{"compound": "Zn2SnSiO6", "space_group": "R3", "system": "+3% biaxial strain in the (0001) plane, other dimensions held", "method": "optB88-vdW", "calculated minimum direct energy gap [eV]": 1.832}
{"compound": "In₆WO₁₂", "space_group": "R-3", "method": "PBEsol+U", "calculated minimum direct energy gap [eV]": 2.088}
{"compound": "GeSi2", "space_group": "Cm", "system": "+0.75% uniaxial strain along [001]", "method": "mBJ", "calculated minimum direct energy gap [eV]": 1.154}
{"compound": "SO₆I₂", "space_group": "C2/c", "system": "under +2.25% shear between [010] and [100]", "method": "LDA", "calculated minimum direct energy gap [eV]": 1.839}
{"compound": "InGaO₃", "space_group": "R3c", "system": "biaxial ε∥ = +1.5%, (11-20) plane", "method": "PW91", "calculated minimum direct energy gap [eV]": 1.178, "experiment": "unstrained InGaO3 (β-Ga2O3 type, C2/m): band gap 3.3 eV (approximate)"}
{"compound": "ScGa₄Al₃N₈", "space_group": "Pm", "method": "mBJ", "calculated minimum direct energy gap [eV]": 3.818}
{"compound": "NaSr3BiO6", "space_group": "R-3c", "method": "r²SCAN", "calculated minimum direct energy gap [eV]": 2.476}
{"compound": "MgZnSe₂", "space_group": "P3m1", "system": "biaxial ε∥ = +1.6%, (0001) plane", "method": "PBEsol+D3(BJ)", "calculated minimum direct energy gap [eV]": 1.655}
{"compound": "rock-salt BaTe", "space_group": "Fm-3m", "method": "PBEsol0", "calculated minimum direct energy gap [eV]": 3.335}
{"compound": "3C-SiC", "space_group": "F-43m", "system": "-0.5% biaxial strain in the (001) plane", "method": "GW (G₀W₀@PBE)", "calculated minimum direct energy gap [eV]": 5.593, "experiment": "unstrained SiC (cubic, F-43m): smallest direct gap 6.0 eV (300 K)"}
{"compound": "Mg₃AlGaO₆", "space_group": "R3m", "method": "PBE", "calculated minimum direct energy gap [eV]": 3.095}
{"compound": "W2S3Te", "space_group": "Pmc21", "system": "-3.6% uniaxial strain along [100], other dimensions held", "method": "HSE06@PBE", "calculated minimum direct energy gap [eV]": 1.583}
{"compound": "CdSe", "system": "atomically thin sheet", "method": "LDA", "calculated minimum direct energy gap [eV]": 1.315}
{"compound": "In₂GaAlAs₃P", "space_group": "Cm", "system": "biaxial ε∥ = +1.2%, (001) plane", "method": "PBE0@PBE", "calculated minimum direct energy gap [eV]": 1.805}
{"compound": "AlB₃N₄", "space_group": "Pm", "system": "-1% [100] uniaxial strain", "method": "GW (G₀W₀@PBEsol)", "calculated minimum direct energy gap [eV]": 4.822}
{"compound": "GeSnS₂Se₂", "system": "atomically thin sheet", "method": "PBEsol", "calculated minimum direct energy gap [eV]": 0.358}
{"compound": "CaCu2GeSe4", "space_group": "I-4", "system": "on the lattice of CaCu2SnSe4", "method": "PBEsol", "remark": "doubtful: the gap is so narrow that the bands may be crossed or inverted", "calculated minimum direct energy gap [eV]": 0.138}
{"compound": "Ga₃P₂As", "space_group": "P-4m2", "system": "uniaxial [100] strain of +2.25%, laterally clamped", "method": "PBE0@PBE", "calculated minimum direct energy gap [eV]": 2.543}
{"compound": "CuBiPCl", "space_group": "P3m1", "method": "HSEsol", "calculated minimum direct energy gap [eV]": 1.779}
{"compound": "LuYTa₂O₈", "space_group": "C2", "system": "in the ScYTa₂O₈ lattice", "method": "r²SCAN", "calculated minimum direct energy gap [eV]": 4.763}
{"compound": "Ba₂ScTaO₆", "space_group": "P4/mmm", "method": "GW (G₀W₀@PBEsol)", "calculated minimum direct energy gap [eV]": 2.780, "experiment": "Ba2ScTaO6 (Fm-3m): band gap 4.66 eV (powder, diffuse reflectance)"}
{"compound": "CaAl₂HfO₆", "space_group": "R32", "system": "7.5 GPa", "method": "HSE06@PBE", "calculated minimum direct energy gap [eV]": 5.955}
{"compound": "Mg₂CdZn₂O₅", "space_group": "R3m", "system": "+2% [11-20] uniaxial strain", "method": "PBE", "calculated minimum direct energy gap [eV]": 0.683}
{"compound": "YSc₄InN₆", "space_group": "P4mm", "method": "HSE03", "calculated minimum direct energy gap [eV]": 0.927}